DFT results

V4O5 in No. 87, lattice fixed to that of Ti4O5 by PBEsol+DMFT -> largest paramagnetic-state d-shell local moment at long times 2.122 μB, highest instantaneous on-site magnetic moment of the d electrons 2.421 μB
SbGa3N2P2 in No. 156, lattice fixed to that of SbAl3N2P2 by GGA-PBEsol -> DOS within ~0.2 eV of EF 0.190 states/eV per atom
NiAgGa4 in No. 123, uniaxial strain ∥ [001]: -1% by r²SCAN -> DOS within ~0.2 eV of EF 0.332 states/eV per atom, axial stress under uniaxial loading (tensile positive) -0.536 GPa
Ti2Pd3Au4 in No. 12, lattice fixed to that of Hf2Pd3Au4 by r²SCAN -> calculated energy gap 0.00 eV
NbIrCu4 in No. 216 by HISS (remark: without LO-TO splitting) -> highest Γ-point phonon frequency 393 1/cm
MnAu6Zn in No. 12 by GGA-PBEsol -> magnetic moment 0.52 Bohr magnetons per atom
In2HgTe2 in No. 11 by GGA-PBEsol -> formation energy -0.18 eV atom⁻¹
Sc6ZnS2 in No. 189 by GGA-PBEsol -> DOS within ~0.2 eV of EF 1.411 states/eV per atom
cuprous telluride (Cu2Te) in No. 63, +2% biaxial (010) strain at constant perpendicular cell length by r2SCAN+D4+SOC -> calculated energy gap 0.00 eV [experiment: unstrained Cu2Te (phase not stated): optical gap = 1.04 eV (approximate, optical)]
Mn2Ag5Ga in No. 55 by PET-OMat-S (machine-learned potential) (remark: not the ground state) -> formation energy 0.12 eV atom⁻¹
CaCuAsF in P4/nmm by r2SCAN+D3(BJ)-ATM -> formation energy -1.94 eV atom⁻¹
Y6CoBiSb in P-6, +2% biaxial strain in the (10-10) plane by PET-MAD-S 1.6 (machine-learned potential) -> average volume per atom 27.8 Å^3/atom
Fe2AlB2 MAB phase, [100], [001] shear strain component = +5.4% by TASK -> calculated energy gap 0.00 eV [experiment: unstrained Fe2AlB2 (Cmmm): band gap = 0 eV (metallic, no gap)]
ordered Sn0.5Ge1.5Pb3 in No. 160 by GGA-PBEsol -> DOS within ~0.2 eV of EF 0.246 states/eV per atom
La2FeTe in No. 166 by HSE -> K0 44 GPa
D019 Ti3Sn in P63/mmc, +1% biaxial strain in the (0001) plane by r²SCAN -> E_strain 2.366 meV atom⁻¹, average in-plane stress (tensile positive) 2.411 GPa
Hf2RuPdAs2 in No. 122 by HSE (remark: doubtful: two programs disagree under PBEsol) -> calculated energy gap 0.94 eV
Sr2Cu2O5 in No. 55, uniaxial strain ∥ [001]: -3%, transverse dimensions constant by r²SCAN (remark: doubtful) -> E_strain 8.218 meV atom⁻¹
MnCo3 in No. 123 by MGGAC -> magnetic moment 2.12 Bohr magnetons per atom [experiment: Co0.75Mn0.25 (alloy, Fm-3m): saturation moment per atom = 0.5 μB (magnetisation)]
C2H6Hg2O6S2 in No. 15 by MS0 -> harmonic mean of the directional hole effective masses 1.927 m_0
RuCo2PtRh2Al6 in Pmm2 by vdW-DF-C09 -> DOS within ~0.4 eV of EF 0.348 states/eV per atom
molybdenum dioxide (MoO2) in No. 205 by LAK -> DOS within ~0.4 eV of EF 0.223 states/eV per atom, spin polarisation near the Fermi level 99.86 %, largest atomic spin magnetic moment 1.931 μB
In2Ga2Al3P7 in No. 160 by GFN1-xTB (tight binding) -> average volume per atom 23.0 Å^3/atom
RuRhCo2Al4 in No. 139, +1.5% biaxial (001) strain at constant perpendicular cell length by r²SCAN -> E_strain 8.164 meV atom⁻¹, average in-plane stress (tensile positive) 6.861 GPa